[WC] TiSiC2 [P63mc], on the lattice of ZrSiC2: calculated smallest valence-to-conduction band gap at the same k-point = 1.185 eV
[DFT-PBEsol] ZrPdSn [F-43m], +0.75% biaxial strain in the (111) plane: total energy per atom referenced to zero strain = 1.706 meV/atom, mean in-plane stress (negative in compression) = 1.789 GPa
[DFT-PBEsol] Nb2CSb MAX phase [P63/mmc]: elastic stiffness coefficient c33 = 284.2 GPa, elastic stiffness coefficient c44 = 116.5 GPa, Poisson's ratio (Hill) = 0.313, longitudinal sound velocity vl (polycrystalline) = 5.903 km s⁻¹, shear sound speed (polycrystalline) = 3.082 km s⁻¹, Debye temperature ΘD from the average sound velocity = 411.6 K
[RPBE] CaPb3 intermetallic [Pm-3m]: V/N = 31.8 Å³/atom [measured: volume 29.25 Å³/atom (diffraction)]
[PBE0@PBE] zinc gallium oxide Zn4Ga2O7 [P6_3/mmc], ε_[11-20] = +1.5%, uniaxial: calculated band gap Eg = 3.55 eV
[revPBE] zinc-blende Si0.5Sn0.5 (remark: doubtful: the gap is so narrow that the bands may be inverted): orientationally averaged effective hole mass (harmonic average) = 0.039 m0
[CHGNet 0.3.0 (machine-learned potential)] TiTa intermetallic [Cmmm], ε_[100] = -1.2%, uniaxial: V/N = 17.6 Å³/atom
[PBE0@PBE] ordered Sn0.5Ge0.5AlO3 [R3]: calculated band gap Eg = 3.13 eV
[DFT-PBEsol] Al2PAs [R3m], +1.2% shear strain between [0001] and [1-100] (remark: without LO-TO splitting): highest Γ-point phonon frequency = 416 cm⁻¹
[LAK] NiAl2 [Immm], +3.6% shear strain between [010] and [001]: mean density of states in a window of roughly ±0.2 eV centred on EF = 0.266 states/eV per atom, Fermi-surface average of vF = 7.465 10⁵ m/s
[DFT (LDA)] orthorhombic indium(II) sulfide, relaxed from the Pnnm structure: V/N = 22.2 Å³/atom [measured: volume 23.29 Å³/atom (diffraction)]
[DFT (r2SCAN)] rutile molybdenum(IV) oxide [P4_2/mnm], cell parameters taken from PtO2 (remark: doubtful): mean density of states in a window of roughly ±0.2 eV centred on EF = 0.175 states/eV per atom
[DFT-PBE] Na3VO4 (trisodium vanadate) [I-42m]: calculated band gap Eg = 3.83 eV
[PBEsol+D3+SOC] Ba2CuTe3 [P-6]: calculated band gap Eg = 0.00 eV
[PET-OMat-S (machine-learned potential)] TiCoAl2 intermetallic [P4/mmm]: min. optical phonon freq. at Γ (imag. as negative) = 122.4 cm⁻¹
[DFT-PBEsol] Au4Ag5Sn3 intermetallic [P3m1]: cell length a = 4.714 Å, unit cell dimension c = 11.56 Å, volumetric mass density = 12.57 g/cm^3, ⟨dNN⟩ = 2.853 Å
[DFT (LDA)] Ge4Si5C5 [Cm], ε_[100] = -1.2%, uniaxial: mean density of states in a window of roughly ±0.4 eV centred on EF = 0.102 states/eV per atom
[DFT-PBE] ordered W0.5Mo0.5O3 [P2_1], ε_[100] = +2%, uniaxial (remark: doubtful): orientationally averaged effective hole mass (harmonic average) = 1.928 m0
[HSE06@PBE] ordered CaHf0.5Zr0.5O3 [P4/mmm]: calculated smallest valence-to-conduction band gap at the same k-point = 5.756 eV
[AM05] Co3Au3PdZn [P4mm]: net magnetization = 0.68 μ_B/atom
[MACE-MPA-0 (machine-learned potential)] CsCuH4SO5 [Cm] (remark: without LO-TO splitting): highest Γ-point phonon frequency = 3163 cm⁻¹
[HSE06@PBE] NaInO2 (sodium indate) [R-3m], +2.4% (0001) biaxial strain, out-of-plane dimension fixed: calculated smallest valence-to-conduction band gap at the same k-point = 3.096 eV [measured: unstrained NaInO2 (R-3m): band gap 3.9 eV (powder)]
[WC] zirconium tungsten nitride ZrW2N3 [C2/m]: calculated band gap Eg = 0.00 eV
[hybrid DFT (HSE06)] Bi2Te3 (bismuth(III) telluride), sheet: conduction band minimum below the vacuum level = 4.26 eV
[PET-MAD-S 1.6 (machine-learned potential)] Ca4ZnBi intermetallic [P4mm]: V/N = 32.1 Å³/atom
[DFT-PBE] ordered MnSe0.5Te0.5 [P-6m2], under biaxial strain of -1.2% in the (0001) plane: strain perpendicular to the (0001) plane = 0.923 %
[DFT (r2SCAN)] vanadium copper oxide VCuO4 [Imma], ε_[001] = +3%, uniaxial: cell length a = 5.602 Å, unit cell dimension b = 6.128 Å, unit cell dimension c = 7.762 Å, volumetric mass density = 4.449 g/cm^3, ⟨dNN⟩ = 1.755 Å, minimum distance from V to its nearest neighbors = 1.671 Å
[DFT (LDA)] Na6AsPO8 [P23]: orientationally averaged effective hole mass (harmonic average) = 4.553 m0
[DFT-PBE] ordered Zr0.5Ti0.5O2 [P-3m1]: calculated band gap Eg = 2.28 eV [measured: Zr0.5Ti0.5O2 (alloy, Pbcn): band gap 3.65 eV (diffuse reflectance at room temperature)]
[DFT-PBE] ordered PtNiGe0.5Si1.5 [Pm], under biaxial strain of +2% in the (100) plane: V/N = 14.5 Å³/atom
[DFT-PBEsol] ordered Hf0.75Ti0.25O2 [Amm2]: heat of formation = -3.47 eV/atom
[DFT (LDA)] Zr2CN [R-3m] (remark: doubtful: it includes the strain energy of another functional's geometry): heat of formation = -1.58 eV/atom